First-principles data

Crystal	Symmetry	Theory	Result	measured
RbNa2TlBr6	R3	r²SCAN+rVV10	computed min. direct gap (incl. SOC) 1.92 eV	-
NiAlCrO4	P4_122	r²SCAN+U	occupation n_2p per O atom 5.2; centre of gravity of the occupied O 2p states with respect to the top of the valence band -3.57 eV	-
NaCu2H3S2O10	C2/m	r2SCAN	electron density-of-states effective mass 19 mₑ; conduction band effective density of states N_c at 300 K 2.1e+21 per cm³; splitting between the lowest CB and the next like-spin CB 3.49 eV; valence-band hole effective mass 9.7 mₑ; m_h* (DOS) 9.1 mₑ; effective DOS N_v (T = 300 K) 6.9e+20 per cm³	-
Sn3Se2Cl2	C2/m	r²SCAN+rVV10	ΔH_f -0.74 eV/atom	-
BiO2	I4_1/amd	r2SCAN	modulus of elasticity in shear 18.1 GPa; Young modulus 51.5 GPa; Poisson's ratio 0.43; ρ 7.63 g cm⁻³; hydrostatic bulk modulus 115 GPa; universal elastic anisotropy (A_U) 8.3	-
MnNiZn2	I4/mmm	r2SCAN	real part of the dielectric function at 633 nm -0.34; imaginary permittivity ε″ at 633 nm 17	-
ZrFe4Sn	F-43m	r2SCAN	Drude plasma frequency 2.33 eV; r.m.s. Fermi speed 1.89 ×10⁵ m/s; electrical resistivity times electron MFP 20.0 ×10⁻¹⁶ Ω m²; transport spin polarization 17 %	-
Gd4Si3S12	P21/c	r2SCAN	atomic volume 23.5 Å3/atom	volume 22.93 Å³/atom (diffraction)
Fe5Ti3O12	P1	HSE06	highest Fe on-site moment magnitude within atom-centered spheres 3.96 μB; highest O on-site moment magnitude within atom-centered spheres 0.11 μB	-
YCuSi	P6_3/mmc	HSE06	computed bandgap energy 0.00 eV	-
C18H16CdN14O2	P-1	r²SCAN+rVV10	m_h* at 11° from [110] 3.4 mₑ; m_h at 3° to [001] 12 mₑ	-
TaVO5	P2_1/c	r2SCAN	energy separation between the two highest valence bands 0.00 eV	-
SrY3Al8	P3m1	r2SCAN	average Bader volume of Sr 18.2 Å3; average Bader volume of Y 17.5 Å3; average Bader volume of Al 22.6 Å3	-
La2Rh3Au4	Fmmm	r2SCAN	EFG tensor eigenvalue V_zz for La 10.4 ×10²¹ V/m²; lanthanum electric field gradient (EFG) asymmetry parameter 0.11; abs(C_Q) for La 51.9 MHz; highest nuclear quadrupole resonance frequency of lanthanum 11.1 MHz	-
YMnFe	Imma	r2SCAN	highest spin moment in any atom-centred sphere 3.65 μB; total energy of the lowest non-AM ordering minus that of the lowest AM ordering -61 meV per magnetic atom	-
AcSeCl	Pnma	r²SCAN+rVV10	nearest-neighbour Ac–Cl distance 3.02 Å; nearest-neighbour Ac–Se distance 3.18 Å	-